First-principles data

Crystal & Symmetry & System & measured & Theory & Result \\
\hline
NbRhAl$_2$ & #123 & - & - & MACE-MPA-0 (machine-learned potential) & min. optical phonon freq. at Γ (imag. as negative) 119.9 cm^-1 \\
Ba2PbGeO6 & P21 & - & - & GW (G0W0 from r²SCAN) & calculated VBM–CBM gap 3.48 eV \\
Sn3Si4Ge7 & R3m & - & - & r2SCAN & N(E) within ~0.4 eV of E$_F$ 0.050 states/eV per atom \\
TaWPd$_6$ & #65 & - & - & HSE06 & volume 14.9 Å3/atom \\
Pb4As2ClBr & P2/m & - & - & SevenNet-l3i5 (machine-learned potential) & min. optical phonon freq. at Γ (imag. as negative) 26.18 cm^-1 \\
TiPd$_2$ & #139 & +3% strain along [100], no Poisson relaxation & - & PBEsol & N(E) within ~0.2 eV of E$_F$ 0.697 states/eV per atom; average Fermi velocity 3.170 10⁵ m/s; energy difference ΔE with respect to the unstrained lattice 5.553 meV/atom; σ (uniaxial, tension positive) 4.686 GPa \\
Ba1 Ni1 O3 & P6₃mc, no. 186 & +3% uniaxial strain along [11-20] & unstrained Ba1 Ni1 O3 (P63mc): volume 13.20 Å³/atom (diffraction) & mBEEF & volume 13.8 Å3/atom \\
Sr$_2$AlO$_4$ & #139 & - & - & HSE12s & calculated VBM–CBM gap 0.00 eV \\
Ca$_4$AuCu & #97 & (001)-plane biaxial strain: -1% & - & HSE06 & N(E) within ~0.2 eV of E$_F$ 0.579 states/eV per atom; energy difference ΔE with respect to the unstrained lattice 0.961 meV/atom; mean in-plane normal stress in the tension-positive convention -0.700 GPa \\
AgSbF$_6$ & #148 & at 3 GPa & - & PBEsol & static dielectric constant 5.4 \\
BaNiSn$_2$Ge & #107 & constrained to the SrNiSn$_2$Ge lattice & - & r²SCAN+rVV10 & calculated VBM–CBM gap 0.00 eV \\
MgIn$_2$GeN$_4$ & #6 & - & - & mBEEF & harmonic average of the effective mass of holes over crystal directions 0.361 m0 \\
VPd$_2$Pt & #123 & (100)-plane biaxial strain: -2.4% & - & r²SCAN+SOC & net magnetization 0.35 Bohr magnetons per atom \\
Na$_2$WOCl$_5$ & #107 & - & - & HSEsol & volume 25.1 Å3/atom \\
NbMoVCrC$_2$ & #99 & - & - & MACE-MPA-0 (machine-learned potential) & min. optical phonon freq. at Γ (imag. as negative) 144.8 cm^-1 \\
Ba$_2$Sb & #225 & - & - & HSE06 & min. optical phonon freq. at Γ (imag. as negative) 78.49 cm^-1 \\